Calculated properties

Li₂TeO₄ (lithium tellurate) in No. 15 by r²SCAN -> volume per atom 10.8 Å³/atom; vs experimental value: Li2TeO4 (P4122): volume 10.82 Å³/atom (diffraction)
solid solution of 7% Ge in Si grown at 450 °C and containing 10^18.55 B dopant atoms per cm³ by VASP (PBEsol with hybrid band edges) -> log10 of the p-type carrier density in 1/cm³ 18.55, acceptor binding energy 0.0260 eV, supersaturation (μ − μ_sat) 0.274 eV
Mg₂Ni₂Si(100) surface in No. 71 by r²SCAN -> dissociative chemisorption energy of H₂ with fragments on neighbouring sites at the r²SCAN level -1.73 eV
Li₆O₁₁Sr₃Ta₂ in No. 51 by r²SCAN -> STH level depth 2.46 eV, STH binding energy 0.95 eV
BiGaO₃ in No. 148 by HSE06 -> calculated smallest direct gap 4.23 eV
Al₂CuTe₄Tl(001) surface in No. 119, atoms: as cut by HSE06, with the vacuum from r2SCAN+rVV10 -> ionisation energy calculated with HSE06 2.96 eV, electron affinity (EA) from the HSE06 hybrid functional 1.70 eV
CdLa₂Pd₂ in No. 127 by r²SCAN -> volume per atom 24.7 Å³/atom
BCuPbS₃ in No. 198 by r2SCAN+rVV10 -> E_f -0.41 eV/atom
C₄Ta₃Zr in No. 221 by r²SCAN -> calculated E_gap 0.00 eV
rock-salt zinc(II) oxide in No. 225 by r²SCAN -> E_f -1.53 eV/atom; vs experimental value: ZnO (zincite, P63mc): formation enthalpy -348 kJ/mol (298 K)
F₅H₄K(001) surface in No. 88 by r2SCAN+rVV10 -> E_surf 0.23 J m⁻²
BP grown at 1100 °C (anion share 0.4) with Be at a doping level of 10^19.05 cm⁻³ by VASP (PBEsol with hybrid band edges) (remark: in holes, at the solubility limit) -> log10 of the doping limit in cm⁻³ 18.79
cristobalite-type BAsO4 in I-4 by DD-r2SCANH with spin-orbit coupling -> calculated E_gap 9.07 eV
AlInP₂ with a thickness of 0.95 µm and a doping concentration of 1 × 10¹⁵ cm⁻³ by PBEsol -> ΔE vs. binaries 10.8 meV atom⁻¹
Cs₂S₃Te in No. 62 by r2SCAN+rVV10 -> E_f -0.87 eV/atom
bimetallic Rh/Ru(0001) surface subjected to −0.5% strain at a temperature of 180 °C by RPBE harmonic vibrations -> C–O stretching frequency of atop CO 2022 cm^-1
Cu₄LaTh in No. 191 by r²SCAN -> magnetic moment 0.00 μB/atom
HfCl₂ (hafnium dichloride) in No. 166 by r2SCAN with spin-orbit coupling -> VB-edge spin splitting Δ_v from r2SCAN 0.000 meV, r2SCAN Rashba coefficient α_R at the valence band maximum 0.00 eV Å, conduction-band-edge spin splitting calculated with r²SCAN 0.000 meV, Rashba coupling strength α_R at the bottom of the conduction band in r2SCAN 0.00 eV Å, ΔE_valley (VBM, r2SCAN) 0.000 meV
K2PbF6 in P-3m1 by r2SCAN+rVV10, averaged at 300 K -> average hole effective mass 5.61 mₑ
AlCu₂ in No. 63 by r²SCAN -> ρ 6.94 g cm⁻³, energy relative to the most stable decomposition products 6 meV atom⁻¹, crystal binding energy relative to isolated atoms 4.02 eV/atom, Fermi-level density of states 0.28 per eV per atom
AuSiSr in No. 198 by r²SCAN -> ρ 7.10 g cm⁻³, energy relative to the most stable decomposition products 43 meV atom⁻¹, crystal binding energy relative to isolated atoms 3.98 eV/atom, Fermi-level density of states 0.21 per eV per atom
ZrSiS (zirconium silicon sulfide) in No. 129 by r²SCAN -> magnetic moment 0.00 μB/atom
PbPtCl6 in R-3 by HSE06 -> calculated E_gap 2.53 eV
B₃Cu₂I₂N₃ in No. 150 by an optimally tuned hybrid with spin-orbit coupling -> calculated E_gap 3.82 eV
SiO2: α-quartz with 3 C and 1 H added, and 3 Si removed, in charge state +1, structure c84de7 by our DFT code (PBEsol) -> energy change from the start -9.79 eV
KRhS₂ in No. 166 by r2SCAN+rVV10 -> E_f -0.96 eV/atom
Ni₂Si₂Sr(103) surface in No. 139, NSP calculation by r²SCAN -> E_vac − E_F 3.34 eV
ZnPo (zinc polonide) in No. 216 by HSE06+D3 -> calculated smallest direct gap 0.62 eV, ρ 7.50 g cm⁻³, energy relative to the most stable decomposition products -254 meV atom⁻¹; vs experimental value: density 7.2 g/cm³ (sphalerite)
CAN-type GaPO4 at 365 K and 2 bar, 10% CF4 in N2, emptied to 0.02 bar by VASP (rev-vdW-DF2) -> gravimetric working capacity 0.184 mmol/g
C in a 700 nm thick Ga₂₁In₁₅N₃₆ layer doped to 1 × 10¹⁷ cm⁻³ by drift-diffusion with HSE06 capture coefficients and PBE+U band edges corrected to HSE06 -> open-circuit voltage V_oc 1.37 V
LiBrO3 in P213 by r²SCAN -> ρ 3.54 g cm⁻³, energy relative to the most stable decomposition products 107 meV atom⁻¹, crystal binding energy relative to isolated atoms 2.89 eV/atom; vs experimental value: LiBrO3 (phase not stated): density 3.62 g/cm³ (298 K, pycnometry)
Cs₂H₃K in No. 123 by r2SCAN+rVV10 -> magnetic moment 0.00 μB/atom